First-principles data

DFT-PBEsol run on FeGe4Pd2RuSr2 [C222] (remark: doubtful) finished: largest spin moment on one atom = 0.000 μB, spin polarisation near the Fermi level = -2.29 %
DFT-PBEsol run on Cd4MgSTe4 [R3m] finished: formation energy = -0.49 eV per atom
PET-OMat-S (machine-learned potential) run on GaSc3 [I4/mmm] finished: formation energy = -0.27 eV per atom
hybrid DFT (HSE06) run on CeCuSeTe [R-3m] finished: largest spin moment on one atom = 0.980 μB
rev-vdW-DF2 run on S2Se4Ti3 [P-3m1] finished: lowest optical phonon at the zone centre (negative if imaginary) = 31.80 cm⁻¹
hybrid DFT (HSE06) run on ordered Hf0.5Zr0.5O2 [P-4m2] finished: calculated smallest direct gap = 6.057 eV
DFT (LDA) run on CsCl-type AlFe finished: volume = 11.1 Å³ per atom; vs experimental value: volume 12.32 Å³/atom (diffraction)
DFT (LDA) run on CaCuN [P4_2/mmc] finished: formation energy = -0.79 eV per atom
HISS run on WC-type SZr [P-6m2] finished: calculated band gap = 0.00 eV; vs experimental value: SZr (NaCl type, Fm-3m): band gap 0 eV (a metal, no gap)
DFT-PBEsol run on Hf2MoPd [P4/mmm] finished: elastic Debye temperature = 284.9 K
PET-OMAD-S (machine-learned potential) run on Al4Cu [I4/mmm] finished: shear modulus (Hill average) = 35.14 GPa, Young's modulus (Hill average) = 92.48 GPa, elastic constant C11 = 140.5 GPa, elastic constant C12 = 59.44 GPa, elastic constant C13 = 58.62 GPa, elastic constant C33 = 121.0 GPa
DFT (LDA) run on GaIrNSr2 [P4/mmm] finished: density of states within about 0.2 eV of the Fermi level = 0.527 states/eV per atom
PET-OMAD-S (machine-learned potential) run on B4Nb2V [Immm] finished: volume = 9.8 Å³ per atom
PBEsol+DMFT run on PtRu [P4/mmm] finished: largest lasting moment of a d shell in the paramagnet = 0.245 μB, largest instantaneous moment of a d shell = 1.620 μB, mass enhancement of the quasiparticles = 1.196
DFT-PBEsol run on Li3Nb3FeOs2Sn3 [Imm2] finished: formation energy = -0.30 eV per atom
hybrid DFT (HSE06) run on AsB3PSb [Imm2] finished: calculated band gap = 1.22 eV